Calculated properties

Ba2Pd2Zn in C2/c, No. 15; DFT (r2SCAN); density: 6.95 g/cm³; energy above competing phases: 31 meV/atom; cohesive energy: 3.28 eV/atom; states at Fermi level: 0.61 per eV per atom
Ta7Mo2Pb in P4/nmm; r2SCAN+rVV10; energy of formation: -0.02 eV/atom
ZnGaON in Pmc21; r2SCAN+rVV10; density: 5.91 g/cm³; energy above competing phases: 68 meV/atom; cohesive energy: 4.21 eV/atom
Ti4B8H in Fmm2, No. 42, no spin; DFT (r2SCAN); energy of formation: -0.90 eV/atom
Y2AlSi2 in Immm, No. 71; DFT (r2SCAN); volume: 20.4 Å³/atom; vs measured: volume = 20.17 Å³/atom (diffraction)
Ni3Be in Pm-3m, No. 221; DFT-PBE; volume: 10.1 Å³/atom
SnSe with Ag impurities at 10^17 cm⁻³, grown at 300 °C under conditions corresponding to 1 on a scale from anion-poor (0) to anion-rich (1); VASP (PBEsol with hybrid band edges); log10 of the holes per cm³: 18.00; acceptor level: 0.00916 eV; log10 of the compensating charge per cm³: 12.72; supersaturation: -0.170 eV
C-doped Al7Ga29N36; HSE06 momentum matrix elements and transition energies; radiative electron capture coefficient: 0.553 10⁻¹³ cm³/s